DFT results

PET-MAD-S 1.6 (machine-learned potential) run on NbWGe2Si2 (C2/m) finished: volume per atom = 14.8 A^3/atom
EAM (force field) run on Ag5Ti3 (Amm2) finished: volume per atom = 17.5 A^3/atom
HISS+SOC run on CdKSbCl6 (P312) finished: volume per atom = 31.4 A^3/atom
PBEsol run on InAuSc2 (P4/mmm), at a pressure of 1 GPa finished: volume per atom = 20.1 A^3/atom
PBEsol run on Sc3CoAl3SiGe (P-6) finished: volume per atom = 16.3 A^3/atom
r²SCAN run on SiO2 (C222_1), at a pressure of 6 GPa finished: volume per atom = 12.4 A^3/atom [expt.: SiO2 (C2221) at ambient pressure: volume 15.08 Å³/atom (diffraction)]
MACE-MPA-0 (machine-learned potential) run on Sn2CdBeSb2As2 (Fmm2) finished: volume per atom = 28.6 A^3/atom
optB88-vdW run on As2O3 (Fdd2) finished: volume per atom = 17.5 A^3/atom [expt.: As2O3 (P21/c): volume 15.41 Å³/atom (diffraction)]
HSE06 run on GaIn3N3Sb (Pm) finished: volume per atom = 19.2 A^3/atom
PBEsol run on ZnPt3CaSr (R3m), +1.5% [1-100] uniaxial strain finished: volume per atom = 18.8 A^3/atom
PBEsol run on CaSb2SnO6 (R3) finished: volume per atom = 15.7 A^3/atom
r²SCAN run on AlCuMg (Imma) finished: volume per atom = 15.6 A^3/atom
HSE06 run on PbSnGe2 (Pmc2_1), under biaxial strain of -0.8% in the (001) plane finished: volume per atom = 29.8 A^3/atom
PBEsol run on Pt5W (P-62m) finished: volume per atom = 15.0 A^3/atom
SCAN run on Ga3P2As (I-4m2), under biaxial strain of -3% in the (001) plane finished: volume per atom = 20.3 A^3/atom
PBEsol run on Sc2Se3 (Pnma), under biaxial strain of +3% in the (001) plane finished: volume per atom = 21.0 A^3/atom